When a sheet of SbVN2Cl2 (+0.8% biaxial strain in its plane) is calculated with PBEsol, the average nearest-neighbor distance is 2.234 Å, the geometric thickness (center to center of the outermost atoms) is 6.141 Å, the min. Cl–1NN distance is 2.597 Å and the maximum first-shell Cl–neighbour separation r_max is 2.840 Å.
We ran SevenNet-0 (machine-learned potential) on Sc₄AlN₅ (I4/mmm) and found that its formation energy per atom is -1.76 eV/atom.
We ran SevenNet-l3i5+D3(BJ) (machine-learned potential) on Ba₂SnTiO₆ (Pmm2) and found that its formation energy per atom is -2.75 eV/atom.
When niobium-tin (Pm-3m) is calculated with PBE, the cell volume per atom is 18.8 Å^3/atom. Measurements on Nb3Sn (Pm-3n) find a volume of 18.33 Å³/atom (diffraction).